MgGeN2 (space group I-42d) (at 9 GPa) was studied in PET-OMat-S (machine-learned potential), where its volume equals 11.4 Å³ per atom.
Within mBEEF, K₂AgCuTe₂ (space group P-6m2) is found to have a formation energy of -0.74 eV per atom.
Ga<sub>2</sub>AlPAs<sub>2</sub> (space group I-4m2) ((001) in-plane biaxial strain of +1.6%, no out-of-plane cell relaxation) was studied in r²SCAN, where its mean distance to the nearest neighbour equals 2.440 Å, its shortest distance from As to its first shell of neighbours equals 2.466 Å and its longest distance from As to its first shell of neighbours equals 2.471 Å.
KICl<sub>2</sub> (space group P6<sub>3</sub>/mmc) was studied in PBEsol, where its mean electron effective mass equals 0.85 electron masses.
Within LDA, Al<sub>5</sub>P<sub>2</sub>As<sub>2</sub>Sb (space group R3m) is found to have a mean electron effective mass of 0.33 electron masses.
HfO2 (space group C2/m) was studied in AM05, where its lowest optical phonon at the zone centre (negative if imaginary) equals 122.7 cm⁻¹.
Within PBEsol, Li<sub>4</sub>Ba<sub>2</sub>Ca<sub>2</sub>Sb<sub>3</sub>As (space group Cm) (remark: doubtful: it relaxed to a cell whose proportions differ from the given one's by over 8%) is found to have a volume of 25.9 Å³ per atom.
Rb<sub>3</sub>TeO<sub>3</sub>F<sub>3</sub> (space group R3) (lattice fixed to that of Cs<sub>3</sub>TeO<sub>3</sub>F<sub>3</sub>) was studied in r²SCAN, where its mean distance to the nearest neighbour equals 2.249 Å and its mean distance from the Rb site to its first shell of neighbours equals 3.206 Å.
Within TASK, InGeCrF<sub>6</sub> (space group P3) (+0.75% axial strain in the [11-20] direction) is found to have a largest spin moment on one atom of 3.059 μB.
Within HSE06, ZnCrF<sub>6</sub> (space group R-3) is found to have a calculated band gap of 3.16 eV.
Hf₂MoCN₂ (space group Imm2) was studied in SevenNet-l3i5 (machine-learned potential), where its lowest optical phonon at the zone centre (negative if imaginary) equals 81.06 cm⁻¹.
Within SOGGA, Li<sub>2</sub>HgPbTe<sub>4</sub> (space group I-42m) is found to have a volume of 32.1 Å³ per atom.
RbMgAuSe2 (space group Cmme) was studied in WC, where its formation energy equals -0.93 eV per atom.
Within HSE06, Mg4Pt3AuGa2 (space group C2) is found to have a volume of 17.8 Å³ per atom.
Within M11, YCuSe2 (space group P3m1) is found to have a calculated smallest direct gap of 7.341 eV.
Within AM05, Ni<sub>4</sub>Sn<sub>5</sub>Ge<sub>3</sub> (space group P-43m) (remark: doubtful) is found to have a density of states within about 0.4 eV of the Fermi level of 0.371 states/eV per atom.
Within SCAN0, BiAlTe<sub>3</sub> (space group P2<sub>1</sub>/m) is found to have a calculated smallest direct gap of 1.201 eV.
In<sub>2</sub>Ga<sub>2</sub>PSb<sub>3</sub> (space group Cm) was studied in r2SCAN+D3(BJ), where its mean electron effective mass equals 0.03 electron masses.
Within HSE06, YAu<sub>2</sub>In (space group I4/mmm) is found to have a volume of 21.0 Å³ per atom. In the lab, YAu2In (Fm-3m) shows a volume of 20.58 Å³/atom (diffraction).
La3Y3Zn3AlTl2 (space group Imm2) was studied in r²SCAN, where its formation energy equals -0.41 eV per atom.
BaCu<sub>2</sub>S<sub>2</sub> (space group I4<sub>1</sub>/amd) (-1% (001) biaxial strain) was studied in r²SCAN, where its energy relative to the unstrained cell equals 1.084 meV/atom and its mean in-plane stress, positive in tension equals -0.707 GPa.
Within PBEsol, Cd<sub>3</sub>ZnO<sub>4</sub> (space group Pm) (sheared by +1.8% between the [001] and [010] axes) (remark: without LO-TO splitting) is found to have a highest zone-center phonon frequency of 497 cm⁻¹.
ScZr4NbSi4 (space group P4/m) was studied in r²SCAN, where its formation energy equals -0.90 eV per atom.
RhIr<sub>2</sub> (space group I4/mmm) was studied in HSE06, where its volume equals 13.8 Å³ per atom.